Calculated properties

[HSE06] MnBO3 (space group C2/c): theoretical smallest direct gap = 2.81 eV, theoretical density = 4.16 g/cm^3
[HSE06] Ba2InSbSe5 (space group #36): theoretical smallest direct gap = 2.03 eV, theoretical band gap with SOC = 1.45 eV; vs experiment: optical gap = 1.92 eV (at an unstated temperature)
[HSE06] ordered Mg0.2Hg0.8Te (space group #82): theoretical smallest direct gap = 0.58 eV, theoretical band gap with SOC = 0.28 eV
[HSE06] Ag5SiO4 (space group Pnnm): theoretical smallest direct gap = 1.89 eV, theoretical band gap with SOC = 1.63 eV, theoretical density = 7.25 g/cm^3, E_hull (compound itself excluded from the hull) = 25 meV per atom
[HSE06] PSBr (space group #14): theoretical smallest direct gap = 3.25 eV, theoretical band gap with SOC = 3.17 eV
[HSEsol] CsAuGeSe3 (space group C2/m): theoretical smallest direct gap = 1.94 eV, theoretical band gap with SOC = 1.89 eV, theoretical density = 5.48 g/cm^3, E_hull (compound itself excluded from the hull) = -23 meV per atom
[HSE06] Zn2Sn2As3N (space group C2): theoretical smallest direct gap = 0.28 eV, theoretical band gap with SOC = 0.25 eV
[HSE06] Tl3V5O14 (space group #157): theoretical smallest direct gap = 2.94 eV, theoretical band gap with SOC = 2.90 eV
[HSE06] CaZn2N2 (space group P-3m1): theoretical smallest direct gap = 1.89 eV; vs experiment: band gap = 1.9 eV (crystalline CaZn2N2, powder, 300 K, optical absorption)
[HSE06] Cs4RhO5 (space group P21/m): theoretical smallest direct gap = 1.30 eV
[HSE06] SrGeO2(OH)2 (space group Cc): theoretical smallest direct gap = 5.84 eV, theoretical band gap with SOC = 5.79 eV, theoretical density = 4.01 g/cm^3, E_hull (compound itself excluded from the hull) = -5 meV per atom
[HSE06] LuZnGaO4 (space group C2/m): theoretical smallest direct gap = 4.14 eV